crystal & symmetry & system & method & volume [Å³ per atom] & experimental value \\
\hline
tetragonal PdRh2MgB & P4/mmm, no. 123 & - & SevenNet-l3i5 (machine-learned potential) & 14.1 & - \\
wurtzite BN & - & uniaxial [11-20] strain of +1.2% & PET-MAD-S 1.6 (machine-learned potential) & 5.9 & unstrained BN (F-43m): volume 5.91 Å³/atom (diffraction) \\